crystal	symmetry	system	method	remark	result	lab value
Zn3Hg2S4Te	Imm2	-1.6% biaxial strain in the (001) plane	PET-MAD-S 1.6 (machine-learned potential)	-	mean atomic volume 23.4 Å³ per atom	-
Ni2CuS6	C2/m	on the lattice of Ni2CuSe6	rVV10	-	electronic density of states near the Fermi level (within about 0.2 eV) 0.458 states/eV per atom	-
Ni5Al6	Immm	-	MACE-MPA-0 (machine-learned potential)	-	mean atomic volume 12.8 Å³ per atom	-
CdPbSSe	R3m	-	PBEsol	-	B_0 67 GPa	-
Hf3Pb2	P4/mbm	-	PBEsol	-	mean atomic volume 22.6 Å³ per atom	-
TaV5Rh2	P-4m2	+2% biaxial strain in the (001) plane	PBEsol	-	mean atomic volume 14.2 Å³ per atom	-
MnFePtCo	Imm2	-	PBEsol	-	total magnetic moment per atom 0.00 μ_B/atom	-
Zn3Al2S5Se	R3	+2% biaxial strain in the (0001) plane	LDA	-	theoretical band gap 1.90 eV	-
Sc2InTe	R-3m	-	PBEsol	without LO-TO splitting	highest-frequency Γ mode without LO–TO splitting 241 1/cm	-
Zr5Fe	C2/m	-	SevenNet-l3i5 (machine-learned potential)	-	mean atomic volume 21.2 Å³ per atom	-
SnSi4Ge4C	Cm	+2.25% biaxial strain in the (100) plane	r2SCANh+SOC	-	mean atomic volume 20.5 Å³ per atom	-
Sr2FeIr4Ge3	P-4m2	-	PBEsol	-	mean atomic volume 18.2 Å³ per atom	-
Nb4O5	P4_2/nmc	-1.2% biaxial strain in the (100) plane	r²SCAN	-	mean atomic volume 11.7 Å³ per atom	unstrained Nb4O5 (P42/nmc): volume 11.83 Å³/atom (diffraction)
MgCdGe2As4	C2	C2 order	HSE06	-	energy relative to the ordered I-4 structure 1.101 meV/atom	-
ordered PbS0.5Te0.5	Cm	-	PET-OMat-S (machine-learned potential)	-	mean atomic volume 31.3 Å³ per atom	-
VFe2Pd6	Fmmm	-2% uniaxial strain along [001]	PBEsol	doubtful	electronic density of states near the Fermi level (within about 0.2 eV) 0.788 states/eV per atom; electron spin polarization in an energy window around E_F -45.67 %; largest local spin magnetic moment μ_spin 2.875 μ_B; strain-induced change in total energy 2.311 meV/atom; uniaxial stress σ (positive in tension) -2.643 GPa	-
VCuSn2	P4/mmm	-	PBEsol	not the ground state; doubtful	lowest zone-centre optic mode frequency (negative when imaginary) -34.13 1/cm	-
ordered Mg0.25Zn0.75Ni	P4/mmm	-	r²SCAN	-	heat of formation -0.22 eV atom⁻¹	-
Fe2Co7Pd3	Cm	-	SevenNet-0 (machine-learned potential)	doubtful: it relaxed to a cell whose proportions differ from the given one's by over 8%; without LO-TO splitting	highest-frequency Γ mode without LO–TO splitting 284 1/cm	-
ordered In0.8Ga0.2Sb	R-3m	at 2 GPa	PBEsol	-	mean atomic volume 25.8 Å³ per atom	-
ScInSi2	P-3m1	-	r2SCAN+SOC	-	electronic density of states near the Fermi level (within about 0.2 eV) 0.294 states/eV per atom	-
Sr2Au6In	Fm-3m	-	PET-MAD-S 1.6 (machine-learned potential)	-	mean atomic volume 23.9 Å³ per atom	-
PbCrF6	I4/m	-	HSEsol	-	total magnetic moment per atom 0.25 μ_B/atom	-
La3AsS3	P21/m	+1.6% uniaxial strain along [001]	HSE06	-	mean atomic volume 29.2 Å³ per atom	-